Calculated properties

1. CuFe₂S₃ in Pnma, no. 62: DFT (r2SCAN) (remark: doubtful: the run may have ended in a false, metastable or unconverged electronic or spin state) mean density of states in a window of roughly ±0.4 eV centred on EF 0.700 states/eV per atom
2. WNi₃Zn₂ in P4/mmm, no. 123, (101) face, 12.9 Å film: r2SCAN+rVV10 surface energy γ 2.71 J/m2
3. InGa₃Al₄Se₈ in P3m1, no. 156, neutral gallium-site vacancy (site 3 of 3), 48-atom cell: r2SCAN+D3(BJ) mean outward NN displacement Δr around the defect -0.697 Å, greatest distance moved by any host atom 2.295 Å
4. SnGeTe2 in R3m, sheet, 1 layer: r2SCAN+rVV10 (remark: doubtful) ionisation energy 4.91 eV
5. NbRh8 in I4/mmm, (001) surface, 5.7 Å film: r2SCAN+rVV10 electron work function 4.86 eV
6. FeRhCo₂ in I4̄m2, no. 119, manganese dopant on a rhodium site, 1 in 8: DFT (r2SCAN) substitutional energy 0.28 eV
7. NaCr₅Se₈ in C2/m, no. 12, neutral selenium-site vacancy (site 4 of 4), 28-atom cell: hybrid DFT (HSE06) computed max. energy gap near EF 0.473 eV, computed energy of the lowest unoccupied state relative to the highest occupied state 0.473 eV, total spin magnetic moment of the cell 32 Bohr magnetons, highest spin moment of any atom 3.619 Bohr magnetons
8. SrAg3Ga2 in P6/mmm, Pb substituting for Ga, 1 in 12: SG4 (remark: doubtful: it includes the strain energy of another functional's geometry) substitutional energy 0.73 eV
9. Pd2B in Pnnm, Al substituting for B, 1 in 8: DFT (r2SCAN) unit-cell edge length a 4.574 Å, lattice constant b 5.334 Å, c-axis lattice parameter 3.202 Å, ⟨dNN⟩ (dopant site, 6-fold coordination) 2.490 Å, relative change in volume per atom 2.673 %
10. VCr3 in P4/mmm, neutral Cr-on-V antisite, 32-atom cell, Cr-rich: DFT-PBEsol formation energy -0.05 eV
11. wurtzite AlN in P63mc, Br substituting for N, 1 in 36: r2SCANh computed max. energy gap near EF 4.831 eV, computed energy of the lowest unoccupied state relative to the highest occupied state 0.246 eV [measured: undoped AlN (adamantine, P63mc): band gap 6.2 eV (300 K)]
12. TiAl3-type Pd₃In in I4/mmm, no. 139, beryllium dopant on a palladium site (site 2 of 2), 1 in 24: hybrid DFT (HSE06) mean density of states in a window of roughly ±0.4 eV centred on EF 0.266 states/eV per atom
13. Na5CuO2S in P4/mmm: DFT (r2SCAN) unit-cell edge length a 4.511 Å, c-axis lattice parameter 8.108 Å [measured: a = 4.55, c = 8.192 Å (diffraction)]
14. NaBa₃Ta₂O₉ in P3̄m1, no. 164, neutral barium-site vacancy (site 2 of 2), 45-atom cell, from the pure elements: vdW-DF-cx (remark: doubtful: it includes the strain energy of another functional's geometry) formation energy 9.69 eV
15. In₃Ga₅P₂As₆ in Cm, no. 8, selenium dopant on an arsenic site (site 2 of 6), 1 in 18: BEEF-vdW (remark: doubtful) substitutional energy -0.08 eV
16. CrCo₂Zn₂ in I4/mmm, no. 139, neutral chromium-on-zinc antisite defect, 25-atom cell: DFT (r2SCAN) (remark: doubtful: the cells may be in different spin or electronic states, so their differences needn't come from the stated change) mean density of states in a window of roughly ±0.4 eV centred on EF 0.680 states/eV per atom, total spin magnetic moment of the cell 6.2 Bohr magnetons